Calculations on TbMgB5O10 in P21/c with r2SCAN, quasi-harmonic to first order yield a thermal expansion coefficient along the c axis at 300 K calculated with r2SCAN of 6.2 10⁻⁶/K.
With DFT-r2SCAN, we obtain for SnBrF in P2₁2₁2₁ a calculated energy band gap of 3.4 eV.
Calculations on Li2CaYPd2PbBi in P-4m2 with r2SCAN+rVV10 yield a ρ_calc of 8.07 g/cm3, an E_hull (compound itself excluded from the hull) of 98 meV per atom and a cohesive energy E_c of 3.75 eV/atom.
With DFT-HSE06, we obtain for Pt₃SnO₈ in P2/m a calculated minimum direct energy gap of 2.71 eV.
When ZrMo2O8 (monoclinic, C2/c) is measured, the density is 4.771 g/cm³ (powder, X-ray density, X-ray diffraction). Calculations on ZrMo₂O₈ in C2/m with rev-vdW-DF2 yield a ρ_calc of 3.89 g/cm3 and an E_hull (compound itself excluded from the hull) of 14 meV per atom.
Calculations on Ga₂GeB₂O₈ in P2₁/c with DFT-r2SCAN yield a G-modulus of 110 GPa and a tensile modulus of 277 GPa.
Calculations on PtSbAs in P2₁3 (temperature: 900, bands: hse06, carriers: holes, doping: 19) with phonons at Γ and the response to a field (r2SCAN) yield a static dielectric constant used in AMSET of 33.1 and an effective polar-optical-phonon (POP) energy of 21 meV.
With Boltzmann equation in the hybrid HSE06, we obtain for Mg2SnSe4 in Cmmm (temperature: 300) an orientationally averaged κ_ph at T = 300 K from the BTE with HSE06 force constants of 2.63 W/mK, a lowest directional lattice thermal conductivity at 300 K from the Boltzmann transport equation with HSE06 of 1.77 W/mK, a κ_ph anisotropy ratio (max/min, 300 K, HSE06-BTE) of 2.37, a mean ratio of phonon linewidth to phonon frequency at 300 K from the Boltzmann equation with HSE06 force constants of 3.38 % and a relative coherence contribution to the lattice thermal conductivity at 300 K (BTE, HSE06) of 7.52 %.
With DFT-r2SCAN, we obtain for the (110) surface of RhSn in P213 a specific surface energy of 1.1 J/m².
Calculations on Ba₄SrFeW₂O₁₂ in C2/m with r2SCAN+U yield a largest site-resolved magnetic moment of 3.44 Bohr magnetons, a magnetization of 0.00 T and an energy of the lowest non-ferromagnetic order relative to the ferromagnetic state of -1 meV per magnetic atom.
Calculations on Cs₄Pt₃S₅ in R3̄ with DFT-HSE06 yield a calculated minimum direct energy gap of 2.74 eV.
With DFT-r2SCAN, we obtain for ScHf₂VMo₂C₆ in R3̄m a ΔH_f of -0.6 eV/atom.
Calculations on ZnH₂ in P4₂/mnm with DFT-r2SCAN yield a K_0 of 78 GPa.
Experimentally, Mg3Sb2 (P-3m1) has a volume of 26.18 Å³/atom (diffraction). With DFT-r2SCAN, we obtain for Mg₃Sb₂ in I4₁/acd a volume per atom of 29 A^3/atom.
With DFT-r2SCAN, we obtain for the (111) surface of NiIr₃ in Pm3̄m a workfunction of 5.3 eV.
As measured, LaFe4P12 (Im-3) has a density of 5.08 g/cm³ (X-ray density, X-ray diffraction). With DFT-r2SCAN, we obtain for filled skutterudite LaFe₄P₁₂ a ρ_calc of 5.13 g/cm3, an E_hull (compound itself excluded from the hull) of -2 meV per atom, a cohesive energy E_c of 4.28 eV/atom and a density of states at the Fermi level of 0.41 per eV per atom.